First-principles data

PBEsol gives CaMgPt2Al in I-4m2 a cell volume per atom of 19.2 Å³/atom.
r2SCAN+rVV10 gives VB3 in #12 a cell volume per atom of 7.7 Å³/atom.
EAM (force field) predicts that AlAu3Pd4 in #69 (remark: doubtful: it relaxed to a cell whose proportions differ from the given one's by over 8%) has a cell volume per atom of 15.8 Å³/atom.
PBEsol gives La2PdIn2 in C2/m a cell volume per atom of 27.8 Å³/atom.
PBEsol predicts that Al2Ag2La in #129 has a cell volume per atom of 20.7 Å³/atom.
PET-OMat-S (machine-learned potential) gives 9R Cu a cell volume per atom of 11.8 Å³/atom. When Cu (Fm-3m) is measured, the volume is 11.49 Å³/atom (180 K, diffraction).
rVV10 predicts that Nb2Te in #129 has a cell volume per atom of 22.4 Å³/atom.
PBEsol gives Co3AlSi5 in C2/c a cell volume per atom of 12.8 Å³/atom.
PET-MAD-S 1.6 (machine-learned potential) predicts that InMo3S3 in #176 has a cell volume per atom of 21.5 Å³/atom.
r2SCAN gives Hf4FeZn in P4/mmm (remark: doubtful: a missing or small moment may come from starting with too little spin, or none) a cell volume per atom of 18.4 Å³/atom.
MACE-MPA-0 (machine-learned potential) predicts that NiIrSr2O6 in #87 has a cell volume per atom of 12.7 Å³/atom.
PET-MAD-S 1.6 (machine-learned potential) predicts that Ir5MoV4 in #123 has a cell volume per atom of 13.9 Å³/atom.
r2SCAN predicts that Hf2TeSe7 in #6 has a cell volume per atom of 25.8 Å³/atom.
PET-OMat-S (machine-learned potential) predicts that FeLiO3 in #52 (remark: not the ground state) has a cell volume per atom of 9.7 Å³/atom.
SevenNet-0 (machine-learned potential) predicts that AlY2CaO in #123 has a cell volume per atom of 21.5 Å³/atom.
PET-MAD-S 1.6 (machine-learned potential) predicts that ZnMgSeTe in #160 has a cell volume per atom of 27.6 Å³/atom.
r2SCAN+SOC gives ZnRh2Ba in #160 a cell volume per atom of 23.2 Å³/atom.
PBEsol gives Co2RhHf3 in #123 a cell volume per atom of 15.7 Å³/atom.
PBEsol predicts that Nb2TaV2C5 in #12 has a cell volume per atom of 10.2 Å³/atom.
SevenNet-0 (machine-learned potential) predicts that Ga2Ir4SrGe4 in #121 has a cell volume per atom of 18.8 Å³/atom.
SOGGA predicts that Rh3Ta in #166 has a cell volume per atom of 14.1 Å³/atom. Measurements on Rh3Ta (Pm-3m) find a volume of 14.38 Å³/atom (diffraction).
MACE-MPA-0 (machine-learned potential) predicts that IrPd3Zn4 in P4/mmm has a cell volume per atom of 14.3 Å³/atom.
PBEsol gives SnHgS in #156 (remark: doubtful: it relaxed to a cell whose proportions differ from the given one's by over 8%) a cell volume per atom of 24.9 Å³/atom.
r2SCAN+SOC gives AlPtLi2 in #216 a cell volume per atom of 13.5 Å³/atom. Measurements on AlPtLi2 (F-43m) find a volume of 13.47 Å³/atom (diffraction).